PBEsol predicts that a neutral native As interstitial in PtPbAsO6 (P312, trigonal) (27-atom simulation cell) has a DOS near E_F (about ±0.4 eV) of 0.011 states/eV per atom.
PET-OMAD-S (machine-learned potential) gives palmierite-type Sr3V2O8 a cell volume per atom of 14 Å3/atom. Experiment gives it a volume of 14.10 Å³/atom (diffraction).
evGW0@PBEsol predicts that the (11-20) facet of LaTlSeTe (R3m, rhombohedral) (6.7 Å thin film) has a calculated smallest direct gap of 3.243 eV.
HSE06 predicts that a neutral Sb-on-Se antisite in AgCu2SbSe4 (I-42m) (32-atom cell) has a DOS near E_F (about ±0.4 eV) of 0.215 states/eV per atom.
LDA gives a substitutional As impurity at the Al site in B2 CoAl (Pm-3m, cubic) (25% As doping) a DOS near E_F (about ±0.4 eV) of 0.650 states/eV per atom, a spin polarization ratio near the Fermi energy of -0.95 %, a M_tot per cell of 1.649 μB and a largest single-site spin moment (m_max) of 0.431 μB.
DD-RSH-CAM gives a neutral H vacancy (2-fold site) in K2AlH5 (P4/mmm, tetragonal) (32-atom simulation cell) (remark: doubtful) a calculated widest DOS gap near the Fermi level E_F of 2.192 eV.
SOGGA11 gives Y2Fe2In (P2/m, monoclinic) a DOS near E_F (about ±0.4 eV) of 1.020 states/eV per atom.
r2SCAN+rVV10 gives ordered NiTe0.5Se1.5 (R-3m, rhombohedral) a DOS near E_F (about ±0.4 eV) of 0.497 states/eV per atom.
PBEsol predicts that a substitutional Ga impurity at the Ge site (site 1 of 2) in Ag4CdGe2S7 (Cc, monoclinic) (1 out of 4) has a substitution energy of -0.2 eV.
MGGAC predicts that a neutral Au-on-Zr antisite defect in Zr3Pt2AuAl3 (P31m, trigonal) (54-atom simulation cell) has a DOS near E_F (about ±0.4 eV) of 0.489 states/eV per atom.
HSE06 predicts that Zn substituting for Mg (4-fold site) in Mg2Ge3O8 (P63mc) (1 in 4) has a calculated widest DOS gap near the Fermi level E_F of 4.686 eV and a calculated occupied-unoccupied gap of 4.686 eV.
HSE06 gives the (11-20) facet of CaSn2Te3 (P-3m1, trigonal) (8.9 Å thin film) a surface energy σ of 0.3 J/m^2.
r²SCAN gives the (11-20) surface of Ti2Si (P63/mmc) (8.8 Å film) an average distance from each atom to its closest neighbor of 2.600 angstrom, a height difference between the highest and lowest nuclei in the film of 6.945 angstrom and a minimum interatomic distance of 2.559 angstrom.
HSE06 gives the (10-10) facet of TiNbMo4Ru2 (R-3m, rhombohedral) (6.4 Å thin film) a calculated band gap of 0.0 eV.
PBEsol predicts that the (100) facet of Y3CBi (P4/mbm, tetragonal) (10.3 Å thin film) has a work function Φ of 2.8 eV.
PBEsol+DMFT predicts that L12 TiCo3 (Pm-3m, cubic) has a largest long-lived d-shell local moment in the paramagnetic state of 0.374 μB and a max. d-shell μ_inst of 1.617 μB.